Calculated properties

Compound, Space group, Theory, Volume [Å³/atom], expt.
trigonal C1 Si3, "P3m1, #156", r2SCAN, 14.7, -
tetragonal Ag1 Bi1 Cr2 O8, "I-4, #82", MACE-MPA-0 (machine-learned potential), 13.3, volume = 12.94 Å³/atom (diffraction)
Ru3Ga, I4/mmm, MACE-MPA-0 (machine-learned potential), 14.0, -
orthorhombic C3 Hf2 Zr1, "Immm, #71", PBEsol, 12.4, -
rhombohedral Cd1 Cl2, "R-3m, #166", r2SCAN+D3(BJ), 24.7, volume = 24.94 Å³/atom (diffraction)
rutile VO₂, -, MACE-MPA-0 (machine-learned potential), 10.3, volume = 9.77 Å³/atom (diffraction)
cubic Mg1 O1, "Fm-3m, #225", vdW-DF, 10.0, volume = 9.34 Å³/atom (diffraction)
tetragonal ordered In₀.₂Ga₀.₈As, "I-4, #82", PET-OMat-S+D3(BJ) (machine-learned potential), 24.0, -
hexagonal Cu3 Sn1, "P6₃/mmc, #194", SevenNet-l3i5 (machine-learned potential), 14.5, "Cu3 Sn1 (Cmcm): volume = 14.27 Å³/atom (293 K, diffraction)"
monoclinic Hf2 Ni1 Pt5 Si8, "Pm, #6", PBEsol, 15.5, -
eta-AuSn4, Ccce, PBEsol, 24.8, AuSn4 (Aea2): volume = 24.84 Å³/atom (diffraction)
Pt6Ag5Au, I4/mmm, PET-OMat-S (machine-learned potential), 16.6, -
tetragonal Co1 Ni1 Si4, "P4/mmm, #123", PBEsol, 12.6, -
L10 NiFe, P4/mmm, EAM (force field), 10.3, volume = 11.49 Å³/atom (diffraction)
orthorhombic ordered Si₀.₅Ge₀.₅, "Cmc2₁, #36", Tersoff (force field), 21.3, -
α-ThSiO₄, -, r2SCAN, 13.5, volume = 13.39 Å³/atom (diffraction)
NaN3, C2/m, PET-OMat-S (machine-learned potential), 15.1, -
hexagonal Li1 Se1, "P6₃/mmc, #194", PET-OMat-S (machine-learned potential), 19.5, -
cubic Ge1 Pd1 Y1, "F-43m, #216", PET-MAD-S 1.6 (machine-learned potential), 21.8, -
tetragonal LaC₂, "I4/mmm, #139", PET-MAD-S 1.6 (machine-learned potential), 17.2, volume = 16.95 Å³/atom (diffraction)
Ta2TiC3, Immm, r2SCAN, 10.8, -
NaMo3S3, P63/m, PBE, 19.9, -
NaLiSc4Au2O8, P-1, PBE, 14.0, -
tetragonal ordered Mo₀.₂₅W₀.₇₅Se₃, "P4, #75", PBE+D3(BJ), 27.7, -